Compound	Symmetry	System	lab value	Functional	Remark	Result
YAlSe$_{3}$	#221	2.5 GPa	-	GGA-PBEsol	without LO-TO splitting	highest Γ-point phonon frequency 375 cm^-1
Pt$_{3}$Au	#65	-	-	GGA-PBEsol	-	density of states within about 0.2 eV of the Fermi energy 1.163 states/eV per atom
rock-salt LiBr	#225	-	LiBr (Fm-3m): highest zone-centre phonon = 171 cm⁻¹ (film, 295 K, far-infrared transmission minimum)	PBE+D3	without LO-TO splitting	highest Γ-point phonon frequency 152 cm^-1
BiNbSe$_{4}$	#65	-	-	GGA-PBE	-	electronic DOS g(E$_{F}$) 0.249 states/eV per atom
In$_{2}$Ga	#63	-	-	GGA-PBEsol	-	density of states within about 0.4 eV of the Fermi energy 0.426 states/eV per atom; energy difference ΔE with respect to the Fmmm ordered configuration 10.19 meV/atom
TaWS$_{2}$Se$_{2}$	#156	-	-	PBE+D3(BJ)	-	formation energy -0.86 eV per atom
CuGa$_{2}$Al$_{3}$O$_{8}$	#8	shear strain of +2.25% between the [001] and [010] directions	-	SevenNet-l3i5 (machine-learned potential)	-	strain energy per atom 0.637 meV/atom; shear stress τ 1.315 GPa
Au$_{10}$SnBi	#5	uniaxially strained by -1.6% along [100]	-	GGA-PBE	-	V/N 19.4 Å³ per atom
VSnS$_{4}$	#156	biaxial ε$_{∥}$ = +0.5%, (0001) plane	-	PET-OMat-S+D3(BJ) (machine-learned potential)	-	strain energy per atom 0.424 meV/atom; mean in-plane stress (negative in compression) 0.677 GPa
ordered WSe$_{1.5}$Te$_{0.5}$	#156	-	-	PBE+D3(BJ)	-	formation energy -0.41 eV per atom
ScGaP$_{2}$O$_{8}$	#81	-	-	GGA-PBEsol	-	formation energy -2.53 eV per atom
CdSn$_{2}$GeO$_{4}$	#8	3 GPa	-	rSCAN	-	theoretical smallest direct gap 0.921 eV